K₂MnSe₂O₆ (R3̄m) by DFT-PBE => cell volume per atom 16.1 A^3/atom; vs experiment: volume = 15.45 Å³/atom (diffraction)
diyttrium tritelluride (Fddd) by r²SCAN+rVV10 => cell volume per atom 34.6 A^3/atom
KNiO2 (Pmmn) by r²SCAN+rVV10 => cell volume per atom 13.7 A^3/atom
H₂B₄O₇ (P2₁) by DFT-r2SCAN => cell volume per atom 7.0 A^3/atom
AgLaSeI₂ (R3̄m) by r²SCAN+rVV10 => cell volume per atom 35.9 A^3/atom
GaTaRh₂ (Fm3̄m) by DFT-r2SCAN => cell volume per atom 14.9 A^3/atom
pyrochlore V₂Lu₂O₇ by DFT-r2SCAN => cell volume per atom 11.0 A^3/atom
Ba2BiIrO6 (R-3) by DFT-PBE => cell volume per atom 15.7 A^3/atom